Nb2W2SSe7 (P3m1), neutral vacant selenium site (Va_{Se}) (site 4 of 7), 48 atoms per supercell | r²SCAN | density of states N(E) averaged over approximately EF ± 0.4 eV: 0.309 states/eV per atom
Ag3Pd (Pm-3m) | LDA | density of states N(E) averaged over approximately EF ± 0.4 eV: 0.270 states/eV per atom | mixing energy relative to Ag and Pd in the Fm-3m structure: -49.52 meV/atom
PtNiSi2 (Pmc21) | LDA | density of states N(E) averaged over approximately EF ± 0.2 eV: 0.256 states/eV per atom
Mo5B2Si (Fmmm) | GGA-PBEsol | density of states N(E) averaged over approximately EF ± 0.4 eV: 0.621 states/eV per atom
spinel CdAl2S4 (Fd-3m) | PET-MAD-S 1.6 (machine-learned potential) | mean atomic volume: 19.5 Å3/atom; vs experiment: CdAl2S4 (I-4): volume = 22.82 Å³/atom (diffraction)
Ag6ZnIn (P4/mmm), neutral vacant zinc site (Va_{Zn}), 32 atoms per supercell, pure elements as reference | GGA-PBE | E_f: 0.79 eV
L12 Pd3Au, (111) surface, 9.1-Å-thick slab | GGA-PBEsol | workfunction: 5.44 eV
ordered Sn0.2Si0.8C (R3m), antimony substituting for silicon (Sb_{Si}) (site 2 of 4), sublattice concentration 1/12 | HSE (remark: doubtful) | calculated width of the largest electronic gap close to EF: 1.016 eV | total spin magnetic moment of the cell: 0.500 μ_B | highest spin moment of any atom: 0.067 μ_B
Cd2P3Cl (C2/c), (001) surface, 3.8-Å-thick slab | GGA-PBE | specific surface energy: 0.35 J m⁻²
ZrTi2N3 (Immm), (010) surface, 4.4-Å-thick slab | LDA | density of states N(E) averaged over approximately EF ± 0.2 eV: 0.520 states/eV per atom
3C-Ag, (111) surface, 9.6-Å-thick slab | GGA-PBEsol (remark: doubtful: it includes the strain energy of another functional's geometry) | specific surface energy: 0.97 J m⁻²; vs experiment: Ag (Fm-3m): mean surface energy = 1.14 J/m² (crystal-vapour)
Co2PBr (P-6m2) | GGA-PBEsol | density of states N(E) averaged over approximately EF ± 0.2 eV: 0.510 states/eV per atom | mean magnitude of the group velocity on the Fermi surface: 2.113 10⁵ m/s
Ti4CN (Cmmm), tungsten substituting for titanium (W_{Ti}) (next to 2 C and 1 N), sublattice concentration 1/16 | GGA-PBE (remark: doubtful: it includes the strain energy of another functional's geometry) | substitution energy: 0.65 eV
TiGeN2O (Cc) | MACE-MPA-0+D3(BJ) (machine-learned potential) | heat of formation: -1.22 eV atom⁻¹
Ti2CrN3 (P-3m1), (10-10) surface, 10.3-Å-thick slab | GGA-PBEsol | calculated bandgap: 0.00 eV
Mg3Au (P63/mmc), (0001) surface, 12.8 Å film | GGA-PBE | workfunction: 3.32 eV
InS, sheet | optB86b-vdW | ionization energy: 6.47 eV
CsHClF (Ima2), (010) surface, 3.4-Å-thick slab | HSE | calculated bandgap: 6.16 eV
HfNi2Si2 (I4/mmm), (100) surface, 5.6 Å film | GGA-PBEsol | specific surface energy: 2.49 J m⁻²
zinc-blende GaAs | PBEsol+D3 | aggregate compressional wave velocity VP: 4.952 km s⁻¹ | transverse elastic wave velocity in the polycrystal: 2.811 km s⁻¹ | Debye temperature ΘD from the average sound velocity: 328.9 K; vs experiment: longitudinal speed of sound = 5.24 km/s, transverse speed of sound = 3.35 km/s (single crystal, 300 K, piezoelectrically active shear mode), Debye temperature = 344 K (zincblende, 300 K)
κ-Hf9W4S, neutral hafnium-on-tungsten antisite (Hf_{W}) (next to 6 Hf and 6 W), 28 atoms per supercell, pure elements as reference | PET-OMAD-S (machine-learned potential) | E_f: 1.00 eV
NbRu2Al (Fm-3m), (110) surface, 8.7 Å film | GGA-PBEsol | workfunction: 4.58 eV
ordered Mg0.75Zn0.25O (C2/m), gold substituting for zinc (Au_{Zn}), sublattice concentration 1/4 | GGA-PBEsol | total spin magnetic moment of the cell: 1 μ_B | highest spin moment of any atom: 0.478 μ_B
Ga4Al4N2As5P (Cm) | RPBE (remark: doubtful: it includes the strain energy of another functional's geometry) | heat of formation: -0.42 eV atom⁻¹